Calculated properties

A (331) slab of OsTcV2 [Fm-3m, no. 225] was studied in r2SCAN, where its vacuum work function equals 4.39 eV.
Cu7Li3P4 [C2/m, no. 12] was studied in r2SCAN, where its mass per unit volume equals 5.24 g/cm^3, its energy above the convex hull of competing phases equals 25 meV/atom, its cohesive energy per atom equals 3.58 eV/atom and its D(E_F) equals 0.27 per eV per atom.
A (11-20) slab of sudburyite (PdSb) [P63/mmc, no. 194] was studied in r2SCAN, where its vacuum work function equals 4.75 eV.
Hg2Te3Zn [Cc, no. 9] was studied in r2SCAN+rVV10, where its mass per unit volume equals 7.28 g/cm^3, its energy above the convex hull of competing phases equals 5 meV/atom and its cohesive energy per atom equals 2.06 eV/atom.
ZrZn2Ga [P4/mmm] was studied in r2SCAN, where its magnetic moment per atom equals 0.00 μB per atom.
Within r2SCAN, K2N2Si [Ibam, no. 72] is found to have a ΔE_f of -0.71 eV/atom.
Within r2SCAN, Zr27TiTe26 [P-6m2] (remark: the magnetic order is undecided) is found to have a largest atomic magnetic moment of 1.57 μB, a μ_0M_s of 0.00 T and a Fermi-level spin polarization magnitude of 0.00 %.
Within r2SCAN, a (001) slab of Pd2Te [Pnma, no. 62] is found to have a vacuum work function of 4.70 eV.
Substitutional vanadium on the Al site in B3 AlP was studied in r2SCAN, against HSE06's band edges, where its donor level below the CBM equals 1.85 eV, its acceptor ionisation energy (E_A − E_V) equals 2.23 eV, its depth of the defect's deepest level from the nearer band edge equals 0.44 eV, its peak emission energy E_em of the defect equals 1.64 eV and its classical capture barrier height in the configuration coordinate diagram equals 3.33 eV.
Th6Mn23-type Fe23Y6 was studied in r2SCAN, where its modulus of rigidity (G) equals 66 GPa and its tensile modulus equals 167 GPa.
Within the study of a defect in DD-RSH-CAM (on r2SCAN's structures), a Li_{Mg} center in Al2MgO4 spinel is found to have a DD-RSH-CAM donor ionization energy of 8.22 eV, an E_A − E_VBM of the defect (DD-RSH-CAM) of 2.63 eV and a DD-RSH-CAM depth of the defect's deepest level from the nearer band edge of 2.63 eV.
Within a learned potential, SbTeSe4 [P2/m] is found to have a relative energy of the lowest competing CSP structure (this crystal = 0, both MLIP-relaxed) of -12 meV/atom.
Within r2SCAN+rVV10, In7LaSe20 [Cm, no. 8] is found to have an average volume per atom of 27.8 Å^3/atom.
Within r2SCAN+rVV10, S8Sb14Te13 [R-3, no. 148] is found to have a compression modulus of 25 GPa.
A (110) slab of AgCu4Sc5 [P4/mmm, no. 123] was studied in r2SCAN+rVV10, where its surface energy equals 1.56 J/m^2.
HoAuSeS [P3m1] was studied in HSE06 (remark: 4f levels left out), where its calculated direct gap E_g^dir equals 1.70 eV.
Within r2SCAN, a (100) slab of Hf2Si2Zr [P4/mbm, no. 127] is found to have a surface energy of 2.27 J/m^2.
The (010) surface of Y2Zr3Ge4 [Pnma] was studied in LDA, where its vacuum work function equals 4.65 eV.
Within r2SCAN, CuMgO2 [Cmme, no. 67] is found to have a ΔE_f of -1.83 eV/atom.
Within r2SCAN+rVV10, GeNb3 [P42/n, no. 86] is found to have an average volume per atom of 17.4 Å^3/atom. In experiments on GeNb3 (Pm-3n), the volume is 17.25 Å³/atom (diffraction).
B2CIr2La [I4/mmm, no. 139] was studied in PBEsol, where its mass per unit volume equals 11.96 g/cm^3, its energy above the convex hull of competing phases equals 46 meV/atom and its D(E_F) equals 0.38 per eV per atom.
Au2SnO3 [P212121] was studied in r2SCAN, where its average volume per atom equals 15.9 Å^3/atom.
As2Hg [P-3m1, no. 164] was studied in r2SCAN+rVV10, where its modulus of rigidity (G) equals 12 GPa and its tensile modulus equals 31 GPa.
In5Se8 [F-43m] (no spin) was studied in r2SCAN+rVV10, where its mass per unit volume equals 5.77 g/cm^3, its cohesive energy per atom equals 3.27 eV/atom and its D(E_F) equals 0.87 per eV per atom.